Simulation summary

rubidium magnesium antimonide (RbMg4Sb3) (P4/mmm, tetragonal), P = 4 GPa by DFT-r2SCAN -> computed Eg (direct) 1.064 eV
Sr4SbPBr2 (I-4m2, tetragonal) by DD-PBE0 -> computed Eg (direct) 2.214 eV
Si3GeSn2 (I-4m2), +3% biaxial strain in the (001) plane by r2SCANh -> computed Eg (direct) 0.426 eV
indium gallium aluminum antimonide (InGaAl2Sb4) (P-4m2, tetragonal) by DFT-HSE06 -> computed Eg (direct) 1.178 eV
tetragonal Cu3AsS4 by HSE03 (remark: doubtful) -> computed Eg (direct) 1.023 eV; vs lab value: band gap 1.2 eV
zinc-blende boron monophosphide, [110] axis strained by +2%, remaining dimensions unchanged by DFT-HSE06 -> computed Eg (direct) 4.098 eV; vs lab value: BP (F-43m): smallest direct gap 4.25 eV (film, photo- and electroreflectance)
scandium indium selenide (ScIn3Se6) (R3m, rhombohedral) by rVV10 (remark: doubtful: the gap is so narrow that the bands may be crossed or inverted) -> computed Eg (direct) 0.579 eV
strontium zinc cadmium fluoride (SrZnCdF6) (P312, trigonal), ε_biax = -1% in the (0001) plane by DFT-HSE06 -> computed Eg (direct) 6.754 eV, strain-induced change in total energy 0.842 meV per atom, average of the two in-plane principal stresses (tension taken as positive) -0.865 GPa
gamma-TaNO, ε_biax = -1.6% in the (001) plane by DD-r2SCANH -> computed Eg (direct) 3.927 eV; vs lab value: unstrained TaNO (C2/m): smallest direct gap 2.59 eV (powder, optical)
beta-dialuminium titanium pentaoxide, +2.4% uniaxial strain parallel to [010] by B1WC -> computed Eg (direct) 4.793 eV
Sr3GeO (Imma, orthorhombic), at the lattice parameters of Ba3GeO by HSEsol+SOC -> computed Eg (direct) 0.500 eV
4H-stannic sulfide, -3.6% uniaxial strain parallel to [11-20] by HSEsol -> computed Eg (direct) 2.292 eV; vs lab value: unstrained SnS2 (CdI2 type (C6), P-3m1): smallest direct gap 2.88 eV (direct transition, optical absorption)
ScPO4 (P21/c), on the lattice of ScSbO4 by HSE12 -> computed Eg (direct) 4.553 eV
In2Al5As4P3 (R3m, rhombohedral) by DFT-HSE06 -> computed Eg (direct) 1.933 eV
MgZn2O3 (P3m1), +3% biaxial strain in the (0001) plane by DFT-r2SCAN -> computed Eg (direct) 1.697 eV; vs lab value: MgZn2O3 (alloy, P63mc): band gap 3.99 eV (film, optical transmission)
TeS2 (tellurium disulfide) (R-3m, rhombohedral) by HSE06+D3 -> computed Eg (direct) 1.106 eV
ordered In0.2Al0.8P (Imm2, orthorhombic) by evGW@r2SCAN -> computed Eg (direct) 2.256 eV
ZnCdGa4O8 (C2/m), +1.2% shear strain between [001] and [010] by DFT-HSE06 -> computed Eg (direct) 2.718 eV
strontium tin fluoride (SrSnF6) (R-3m, rhombohedral) by RS-DDH -> computed Eg (direct) 10.08 eV
Cu2SiSe3 (Cmc21, orthorhombic) by MS2 -> computed Eg (direct) 0.958 eV
In3BP4 (Pmm2, orthorhombic), at the lattice parameters of Ga3BP4 by r2SCAN+SOC -> computed Eg (direct) 0.307 eV
potassium silver carbide (KAgC2) (P4/mmm, tetragonal), ε_biax = -1.5% in the (110) plane by HISS -> computed Eg (direct) 3.927 eV, strain-induced change in total energy 5.797 meV per atom, average of the two in-plane principal stresses (tension taken as positive) -2.646 GPa
cadmium zinc sulfide (Cd3Zn4S7) (R3m, rhombohedral) by GW (G0W0@r2SCAN) -> computed Eg (direct) 2.490 eV
cesium rubidium selenide (CsRbSe) (P4/nmm, tetragonal), at the lattice parameters of CsKSe by DFT-PBEsol -> computed Eg (direct) 1.991 eV
GaAlIn2PAs3 (Pmm2, orthorhombic) by DFT-PBEsol -> computed Eg (direct) 0.432 eV
ZnSiN2 (I-42d), +1% biaxial strain in the (001) plane by AK13 -> computed Eg (direct) 4.073 eV
lanthanum yttrium vanadium oxide (LaYV2O8) (I-4, tetragonal) by DFT-r2SCAN -> computed Eg (direct) 3.324 eV
indium gallium magnesium oxide (InGaMgO4) (R3m, rhombohedral) by DFT-HSE06 -> computed Eg (direct) 3.880 eV
B3 beryllium monosulfide, ε_biax = -1% in the (111) plane by DFT-HSE06 -> computed Eg (direct) 6.729 eV
ZnS (R3m), +3% biaxial strain in the (0001) plane by SCAN+rVV10 -> computed Eg (direct) 2.263 eV; vs lab value: unstrained ZnS (sphalerite, F-43m): band gap 3.7 eV (0 K)
K2Ca2BiAs (P4mm), +1.5% biaxial strain in the (001) plane by DFT-HSE06 -> computed Eg (direct) 1.655 eV
B2NAs (R3m, rhombohedral) by DFT-HSE06 (remark: doubtful) -> computed Eg (direct) 0.701 eV